Simulation summary

Task: estimate the MEAM (force field) result for FeCo₂Ni₂ [R3m] (+0.75% isotropic strain within the (0001) plane).
Answer: volume per atom 11.3 Å^3/atom

Q: What does r2SCANh give for Hf₂SnS₄Se₂ [P3m1] (+1.5% isotropic strain within the (0001) plane)?
A: The absorption edge at α = 10 μm⁻¹ is 2.670 eV, the reflectance at 589 nm is 26.54 %, the RI at 589 nm is 3.125, the extinction coefficient k at 589 nm is 0.002, the RI at 193 nm is 2.485 and the extinction coefficient k at 193 nm is 1.703.

Task: estimate the B1WC result for Ag₂CuAsO₄ [P1].
Answer: theoretical smallest valence-to-conduction band gap at the same k-point 1.701 eV

Q: What does TASK give for MgScNO [Pbcm]?
A: The theoretical energy band gap is 2.36 eV.

Q: What does HSE06+D3(BJ) give for Zr₂I₄BrCl [Pm] (at p = 1.5 GPa)?
A: The theoretical energy band gap is 0.63 eV.

Q: What does HSE06+D3 give for Y2H2BrI3 [P3m1] (P3m1 order with 20% unlike pairs)?
A: The volume per atom is 25.9 Å^3/atom.

Q: What does r²SCAN give for SnGeSi₄ [P3̄m1]?
A: The theoretical energy band gap is 0.00 eV.

Q: What does GGA-PBEsol give for La₂Ni₂Au₃ [C2/m]?
A: The formation energy is -0.55 eV atom⁻¹.

Q: What does GGA-PBEsol give for V₅Te₈ [C2/m]?
A: The volume per atom is 23.3 Å^3/atom.

Q: What does HSE06 give for Ag₂Bi₂ZrO₄Se₂ [I4/mmm] (-1.5% isotropic strain within the (001) plane)?
A: The theoretical energy band gap is 1.45 eV.

Task: estimate the r²SCAN result for Ti2I5Br [Cm].
Answer: net magnetic moment μ 0.25 μB/atom

Task: estimate the r2SCAN+rVV10 result for HfTi₄Te₁₀ [P3̄m1].
Answer: theoretical energy band gap 0.00 eV

Task: estimate the LAK result for Ba₂Pb₄HfO₈ [I4/mmm] (at p = 9 GPa).
Answer: theoretical smallest valence-to-conduction band gap at the same k-point 1.183 eV

Q: What does HSE06 give for CaLa₅S₈ [I4̄]?
A: The bulk elastic modulus is 72 GPa.

Task: estimate the EAM (force field) result for FeCo₄Ni₂Pd [Pm].
Answer: bulk elastic modulus 163 GPa

Task: estimate the GGA-PBEsol result for PbCd₅S₄Se₂ [P3m1].
Answer: mh* (harmonic average over directions) 0.375 m0

Task: estimate the GGA-PBEsol result for CsKCu₂C₄ [P4/mmm].
Answer: volume per atom 25.3 Å^3/atom

Task: estimate the LDA result for alpha-silver antimony sulfide [C2/c] (initial symmetry: Cc (No. 9)).
Answer: volume per atom 21.5 Å^3/atom
Experimentally, it has a volume of 23.17 Å³/atom (diffraction).

Q: What does r2SCAN+D3(BJ) give for C₆H₁₀N₂O₄ [Ibam] (at p = 3 GPa)?
A: The volume per atom is 7.1 Å^3/atom.
In the lab, C6H10N2O4 (Ibam) at ambient pressure shows a volume of 8.17 Å³/atom (293 K, diffraction).

Task: estimate the PET-OMat-S (machine-learned potential) result for SrGa₆ [P4/mmm].
Answer: formation energy -0.26 eV atom⁻¹

Task: estimate the HSE06 result for PbCd₃S₄ [Pm] (+0.75% isotropic strain within the (001) plane).
Answer: theoretical smallest valence-to-conduction band gap at the same k-point 2.631 eV, mh* (harmonic average over directions) 0.802 m0, energy relative to the unstrained structure 0.471 meV per atom and ⟨σ∥⟩ (tension positive) 0.437 GPa

Q: What does r²SCAN give for InGa₂AlSb₄ [I4̄]?
A: The transverse elastic wave velocity in the polycrystal is 2.418 km/s and the θD^el is 255.9 K.

Task: estimate the HSE06+BSE result for C₄H₈N₃O₄As [P1] (at p = 2 GPa).
Answer: Eb^exc of the direct-exciton ground state 1.296 eV, photon energy of the first optically allowed exciton resonance 3.206 eV and index of refraction n at a wavelength of 589 nm accounting for electron-hole attraction 1.914

Q: What does r²SCAN give for InAl3As2P2 [P3m1] (-0.5% uniaxial strain along [11-20])?
A: The theoretical energy band gap is 1.83 eV.